Computed values

crystal, symmetry, system, theory, remark, result, measured
LaRhIn2, Cmcm, -, HISS, -, volume per atom 23 Å^3/atom, volume = 22.85 Å³/atom (diffraction)
Sc3PdAg2, P4/mmm, -, r2SCAN+D3(BJ)-ATM, -, D(E) averaged from about 0.2 eV below to about 0.2 eV above EF 0.711 states/eV per atom, -
BeAg2PbSe4, I-4, -, DFT-HSE06, -, E_f -0.4 eV/atom, -
CuBiOTe, P4/nmm, uniaxially strained by +0.75% along [100], DFT-PBEsol, -, volume per atom 19 Å^3/atom, -
Au2Al, Fm-3m, -, DFT-PBEsol, -, electron-phonon coupling constant λ 0.400; mean free path of electrons at 300 K 14.25 nm, -
SnB2TiS6, R-3, ε_biax = +1% in the (0001) plane, DFT (LDA), -, lowest optical phonon frequency at Γ (imaginary shown as negative) 50.81 1/cm, -
CuAlSTe, Cc, ε_biax = +2% in the (001) plane, DFT-r2SCAN, -, "lowest optical phonon frequency at Γ (imaginary shown as negative) 70.91 1/cm; relative permittivity εr (electronic contribution, averaged over directions) 7.463; mean long-wavelength refractive index 2.732", -
NbCdBr4, C2/m, -, vdW-DF3-opt1, -, volume per atom 27 Å^3/atom, -
ordered SnSi1.5Ge0.5C2, P3m1, uniaxially strained by -0.5% along [11-20], DFT-r2SCAN, -, lattice parameter along the a axis 3.418 Å; unit cell dimension c 14.34 Å; crystallographic density Dx 5.081 g/cc; mean NN distance 2.023 Å; minimum distance from Ge to its nearest neighbors 2.259 Å; longest Ge–X distance (X = first-shell neighbor) 2.365 Å, -
W2Mo, P4/mmm, -, DFT-PBEsol, -, (ρλ)_c 6.924 10⁻¹⁶ Ω m², -
Sc2GaP, Cmcm, ε_biax = -1% in the (001) plane, DFT-r2SCAN, -, "D(E) averaged from about 0.2 eV below to about 0.2 eV above EF 0.491 states/eV per atom; E(ε) − E(0) 1.987 meV per atom; average in-plane normal stress (+ tensile, − compressive) -1.628 GPa", -
Rb2NaIrO6, Fm-3m, -, SCAN0, -, calculated band gap 2.0 eV, -
TiCu2, Fd-3m, -, EAM (force field), -, polycrystalline shear modulus in the Voigt-Reuss-Hill approximation 55.15 GPa; modulus of elasticity (Hill average) 144.5 GPa; energy per atom referenced to the P6/mmm structure -1.42 meV per atom; Poisson's ratio from the Hill-averaged bulk and shear moduli 0.310; vL (polycrystal) 5.285 km s⁻¹; vt (polycrystal) 2.775 km s⁻¹, -
LaO (lanthanum monoxide), Fm-3m, -, WC, doubtful, D(E) averaged from about 0.4 eV below to about 0.4 eV above EF 0.408 states/eV per atom, -
NiCuTe, F-43m, -, TM, -, E_f -0.1 eV/atom, -
MoAsP, Pmn21, -, HSE12s, -, volume per atom 17 Å^3/atom, -
pyrite-type magnesium peroxide, -, ε_biax = -1.5% in the (001) plane, PBEsol+D3(BJ), without LO-TO splitting, maximum zone-center phonon frequency (no LO-TO splitting) 925 1/cm, -
NbW3, Pm-3n, -, revTPSS, -, calculated band gap 0.0 eV, -
Mg2CdHgTe4, I-4, -, HISS+SOC, -, single-crystal elastic constant C13 34.96 GPa; single-crystal elastic constant C33 54.06 GPa; single-crystal elastic constant C44 20.93 GPa; Poisson's ratio from the Hill-averaged bulk and shear moduli 0.337; vL (polycrystal) 3.389 km s⁻¹; vt (polycrystal) 1.682 km s⁻¹, -
ordered Mg0.2Hg0.8O, I-4, -, r2SCAN+rVV10, -, volume per atom 16 Å^3/atom, -
BaSrAg2P2, P-3m1, -, DFT-PBEsol, -, volume per atom 24 Å^3/atom, -
Ca2Zn2In, Immm, -, PET-MAD-S 1.6 (machine-learned potential), without LO-TO splitting, maximum zone-center phonon frequency (no LO-TO splitting) 195 1/cm, -
Hf4In2CO, P-3m1, -, PET-OMat-S (machine-learned potential), -, lowest optical phonon frequency at Γ (imaginary shown as negative) 43.57 1/cm, -
MoNi6Al, P4/mmm, -, DFT-PBEsol, -, B0 227 GPa, -
ScTiRuFe, F-43m, -, DFT-PBEsol, -, total magnetic moment per atom 0.0 μB per atom, -
Sn3Si6C, Imm2, -, DFT-r2SCAN, -, D(E) averaged from about 0.2 eV below to about 0.2 eV above EF 0.121 states/eV per atom, -
γ-GeTe, Pnma, +3% biaxial strain in the (001) plane, DFT (LDA), -, calculated band gap 0.6 eV, "unstrained GeTe (R3m): optical gap = 0.8 eV (crystalline, approximate absorption edge, probably Burstein-shifted above the true gap)"
Sr2PtO4, Cmmm, -, DFT (LDA), doubtful: it includes the strain energy of another functional's geometry, E_f -2.2 eV/atom, -
MgTi5, P-6m2, under 15 GPa pressure, HSE03, without LO-TO splitting, maximum zone-center phonon frequency (no LO-TO splitting) 344 1/cm, -
Cu3ZnGa2, P4/mmm, in the Ir3ZnGa2 lattice, DFT-PBEsol, -, D(E) averaged from about 0.2 eV below to about 0.2 eV above EF 0.254 states/eV per atom, -
Mg2CdHgSe4, Pm, +1% biaxial strain in the (100) plane, DFT-HSE06, -, calculated minimum direct energy gap 1.736 eV, -
Li2NbAsO6, R-3, -, DFT-HSE06, -, calculated band gap 4.3 eV, -